We ran r2SCAN meta-GGA on SnHfO₄ (P2/c) and found that its volume is 12.1 Å³/atom.

When CoFe₂Ge (F4̄3m) is calculated with r2SCAN meta-GGA, the volume is 11.5 Å³/atom.

We ran r2SCANh on TiCdLi₂O₄ (P2/c) and found that its volume is 9.9 Å³/atom.

When Hf₃CBi (Pm3̄m) is calculated with r2SCAN+rVV10, the volume is 18.7 Å³/atom.

When SrAl₂O₇B₂ (R3̄c) is calculated with r2SCAN meta-GGA, the volume is 13.9 Å³/atom. Measurements on it find a volume of 13.76 Å³/atom (diffraction).

We ran r2SCAN meta-GGA on MgZn3O4 (Cm) and found that its volume is 11.8 Å³/atom.

When AuGeTe (Pmn21) is calculated with DFT-LDA, the volume is 24.1 Å³/atom.

When CaHgSi2P4 (I-4) is calculated with r2SCANh, the volume is 22.1 Å³/atom.

We ran r2SCAN meta-GGA on Nb3Si (I-4) and found that its volume is 17.0 Å³/atom. Measurements on Nb3Si (Pm-3m) find a volume of 18.79 Å³/atom (diffraction).

When AlRh₃Mg₂ (Cmmm) is calculated with r2SCAN meta-GGA, the volume is 14.1 Å³/atom.

We ran r2SCAN meta-GGA on inverse perovskite AlTi₃N and found that its volume is 13.9 Å³/atom.

When WHg₂O₄ (C2/c) is calculated with HSE06 hybrid DFT, the volume is 16.8 Å³/atom.

We ran r2SCAN meta-GGA on AlTi₃C (Pm3̄m) and found that its volume is 14.5 Å³/atom.

We ran r2SCAN meta-GGA on Co₃Fe₈ (C2/m) and found that its volume is 11.5 Å³/atom.

We ran r2SCAN meta-GGA on YCo4B (P6/mmm) and found that its volume is 12.3 Å³/atom. When it is measured, the volume is 12.54 Å³/atom (diffraction).

We ran HSE06 hybrid DFT on phenacite-type Ge₃N₄ and found that its volume is 12.3 Å³/atom.

When Li3Hf2V3O10 (P-1) is calculated with r2SCAN+U, the volume is 11.3 Å³/atom.

When GaRb₃O₃ (C2/m) is calculated with r2SCANh, the volume is 19.9 Å³/atom.

When Hf₂Sb₃Te (Pnnm) is calculated with r2SCAN+rVV10, the volume is 24.2 Å³/atom.

When SnIn₄Ca₃ (Cmcm) is calculated with r2SCAN+rVV10, the volume is 27.8 Å³/atom.

We ran r2SCAN+rVV10 on HgMg₂Te₃ (Imm2) and found that its volume is 33.8 Å³/atom.

We ran r2SCAN meta-GGA on Ca2NiRhSn2 (Pmc21) and found that its volume is 21.3 Å³/atom.

We ran r2SCAN+rVV10 on SnZnCuAgTe₄ (I4̄) and found that its volume is 29.8 Å³/atom.

We ran r2SCAN meta-GGA on Zr₄AlSe₈ (F4̄3m) and found that its volume is 24.5 Å³/atom.